Computed values

Ti8Pd intermetallic in I4/mmm | PET-MAD-S 1.6 (machine-learned potential) (remark: without LO-TO splitting) | highest optical phonon frequency at Γ 254 cm⁻¹
yttrium cobalt ruthenium phosphide (Y2CoRu3P4) in C222, under biaxial strain of +2% in the (001) plane | r2SCAN meta-GGA (remark: without LO-TO splitting) | highest optical phonon frequency at Γ 408 cm⁻¹
P2Te5 in C2/m | DFT-LDA (remark: without LO-TO splitting) | highest optical phonon frequency at Γ 266 cm⁻¹
lanthanum hafnium oxide (La2HfO5) in Cmcm | r2SCAN meta-GGA (remark: without LO-TO splitting) | highest optical phonon frequency at Γ 668 cm⁻¹
rubidium gallium bromide (Rb4GaBr5) in I4 | DFT (PBEsol) (remark: without LO-TO splitting) | highest optical phonon frequency at Γ 116 cm⁻¹
PbSi4C in Imm2, -3.6% strain along the [010] axis, no transverse cell relaxation | DFT (PBEsol) (remark: without LO-TO splitting) | highest optical phonon frequency at Γ 651 cm⁻¹
barium cadmium oxide (Ba2CdO3) in Immm | MACE-MPA-0 (machine-learned potential) (remark: without LO-TO splitting) | highest optical phonon frequency at Γ 352 cm⁻¹
magnesium copper vanadium telluride (MgCu2VTe4) in I-42m, cell parameters taken from MgCu2SnTe4 | r2SCAN meta-GGA (remark: without LO-TO splitting) | highest optical phonon frequency at Γ 254 cm⁻¹
Ga3Al2N2Sb3 in I-4m2 | PET-MAD-S 1.6 (machine-learned potential) (remark: without LO-TO splitting) | highest optical phonon frequency at Γ 468 cm⁻¹
TiAuIn2 intermetallic in P4/mmm, uniaxially strained by -3.6% along [001] | r2SCAN meta-GGA (remark: without LO-TO splitting) | highest optical phonon frequency at Γ 231 cm⁻¹
AlGa3AsSb3 in Pmm2 | r2SCAN meta-GGA (remark: without LO-TO splitting) | highest optical phonon frequency at Γ 335 cm⁻¹
In3AlP3As in Amm2 | MACE-MPA-0 (machine-learned potential) (remark: without LO-TO splitting) | highest optical phonon frequency at Γ 386 cm⁻¹
HfRuIrAl intermetallic in F-43m | DFT-LDA (remark: without LO-TO splitting) | highest optical phonon frequency at Γ 288 cm⁻¹
molybdenum dinitride (MoN2) in P63/mmc, uniaxially strained by -1.2% along [11-20] | DFT (PBEsol) (remark: without LO-TO splitting) | highest optical phonon frequency at Γ 1143 cm⁻¹
IrCuAl4 in I422 | PET-OMat-S (machine-learned potential) (remark: without LO-TO splitting) | highest optical phonon frequency at Γ 329 cm⁻¹
ilmenite-type MnNiO3 in R-3, -3% biaxial strain in the (0001) plane, other dimensions held | PET-OMat-S (machine-learned potential) (remark: without LO-TO splitting) | highest optical phonon frequency at Γ 686 cm⁻¹
MgYPdCu in F-43m | DFT (PBEsol) (remark: without LO-TO splitting) | highest optical phonon frequency at Γ 236 cm⁻¹
CuHg2InSe4 in I-4, -0.5% biaxial strain in the (001) plane | DFT (PBEsol) (remark: without LO-TO splitting) | highest optical phonon frequency at Γ 211 cm⁻¹
SbTe5 in P2/m, under biaxial strain of +2% in the (001) plane | DFT-LDA (remark: without LO-TO splitting) | highest optical phonon frequency at Γ 142 cm⁻¹
Ti3ZnC2 in P63/mmc | HSE06 hybrid DFT (remark: without LO-TO splitting) | highest optical phonon frequency at Γ 691 cm⁻¹
Hf2ReS3Te3 in P3m1 | r2SCAN+rVV10 (remark: without LO-TO splitting) | highest optical phonon frequency at Γ 326 cm⁻¹
MgTiCuZn intermetallic in F-43m, external pressure of 15 GPa | r2SCAN meta-GGA (remark: without LO-TO splitting) | highest optical phonon frequency at Γ 346 cm⁻¹
scandium indium nitride (Sc2InN3) in Immm, under biaxial strain of +1.6% in the (010) plane | r2SCAN meta-GGA (remark: without LO-TO splitting) | highest optical phonon frequency at Γ 548 cm⁻¹
YCuOSe in P4/nmm, external pressure of 5 GPa | r2SCAN meta-GGA (remark: without LO-TO splitting) | highest optical phonon frequency at Γ 551 cm⁻¹
BaIr2Co intermetallic in R3m | MACE-MPA-0 (machine-learned potential) (remark: without LO-TO splitting) | highest optical phonon frequency at Γ 188 cm⁻¹
V2Mn intermetallic in I4/mmm, under biaxial strain of -1.5% in the (110) plane | PET-OMat-S (machine-learned potential) (remark: without LO-TO splitting) | highest optical phonon frequency at Γ 369 cm⁻¹
gamma-copper(I) bromide | SOGGA (remark: without LO-TO splitting) | highest optical phonon frequency at Γ 151 cm⁻¹ [measured: highest zone-centre phonon = 138 cm⁻¹ (single crystal, 80 K, Raman)]
Ag3PO4 in P-3m1, -0.5% uniaxial strain along [11-20] | HSE06 hybrid DFT (remark: without LO-TO splitting) | highest optical phonon frequency at Γ 1029 cm⁻¹
Ru2NiAl3 intermetallic in P4/mmm | DFT (PBEsol) (remark: without LO-TO splitting) | highest optical phonon frequency at Γ 364 cm⁻¹
FeC2N2S2 in C2/m, uniaxially strained by +0.75% along [100] | r2SCAN+rVV10 (remark: not the ground state; without LO-TO splitting) | highest optical phonon frequency at Γ 2152 cm⁻¹
AgLu2AsSe2 in I-4m2, cell parameters taken from AgIn2AsSe2 | optB88-vdW (remark: without LO-TO splitting) | highest optical phonon frequency at Γ 212 cm⁻¹
strontium oxide (SrO3) in Aea2, shear strain of +3% between the [100] and [010] directions | r2SCAN+D4 (remark: without LO-TO splitting) | highest optical phonon frequency at Γ 920 cm⁻¹